First-principles data

crystal & space group & case & theory & remark & result & lab value \\
\hline
PtNi3 & R-3m, no. 166 & strained +3% in shear between [1-100] and [0001] & MEAM (force field) & without LO-TO splitting & highest Γ-point phonon frequency 285 cm^-1 & - \\
HfZrCo2Zn & Imm2, no. 44 & - & DFT-PBEsol & - & min. optical phonon freq. at Γ (imag. as negative) 136.0 cm^-1 & - \\
Heusler ScCu2In & Fm-3m & +1% biaxial strain in the (001) plane & r²SCAN+D3(BJ)-ATM+SOC & - & cell volume per atom 16 Å3/atom & unstrained ScCu2In (Fm-3m): volume 16.09 Å³/atom (diffraction) \\
SrLa2PbO6 & R-3, no. 148 & - & SevenNet-l3i5 (machine-learned potential) & - & min. optical phonon freq. at Γ (imag. as negative) 101.0 cm^-1 & - \\
CuFeSe2 & P-4m2, no. 115 & - & DFT-HSE06 & not the ground state; doubtful: it includes the strain energy of another functional's geometry & ΔH_f -0.4 eV/atom & - \\
SrHfIrAl & F-43m & - & vdW-DF3-opt1 & without LO-TO splitting & highest Γ-point phonon frequency 265 cm^-1 & - \\
FeVF6 & Fm-3m, no. 225 & - & HLE17 & not the ground state & computed energy gap 0.0 eV & - \\
BaRhPO6 & P312, no. 149 & - & SevenNet-0+D3(BJ) (machine-learned potential) & - & second-order elastic constant C44 38.91 GPa; Voigt-Reuss-Hill Poisson ratio ν_VRH 0.346; longitudinal wave velocity of the polycrystalline aggregate 5.480 km s⁻¹; transverse elastic wave velocity in the polycrystal 2.656 km s⁻¹; Debye temperature Θ_D from the average sound velocity 372.5 K & - \\
KLiO & I4/mmm & - & MACE-MPA-0 (machine-learned potential) & - & Hill shear modulus 9.31 GPa; isotropic Young's modulus in the Voigt–Reuss–Hill (VRH) scheme 24.80 GPa; second-order elastic constant C11 35.82 GPa; second-order elastic constant C12 20.78 GPa; second-order elastic constant C13 15.39 GPa; second-order elastic constant C33 46.28 GPa & - \\
ordered Zr0.5Ti1.5Pd & Amm2, no. 38 & - & DFT-HSE06 & - & ΔH_f -0.5 eV/atom & - \\
AlAs & - & (001) plane strained biaxially by +1.5% & GFN1-xTB (tight binding) & - & cell volume per atom 22 Å3/atom & unstrained AlAs (F-43m): volume 22.67 Å³/atom (diffraction) \\
Sc2HfPt2 & P-3m1, no. 164 & - & DFT-r2SCAN & - & mass density 10.69 g/cc; nearest-neighbor distance averaged over all atoms 2.791 Å; unit-cell parameter a 4.532 Å; cell parameter along the c axis 5.752 Å; average nearest-neighbor distance at the 11-coordinate Pt site 2.935 Å & - \\
GdIr2Ga2 & I4/mmm, no. 139 & [001] axis strained uniaxially by -1% & DFT-r2SCAN & - & cell volume per atom 18 Å3/atom & - \\
BaSrO4 & Amm2 & - & PBE0-1/3 & - & cell volume per atom 19 Å3/atom & - \\
Pb4SiGe5 & Cm & - & DFT-HSE06 & - & computed energy gap 0.0 eV & - \\
matlockite-type BaFCl & P4/nmm, no. 129 & - & HSE12s & - & computed smallest direct gap 6.973 eV & - \\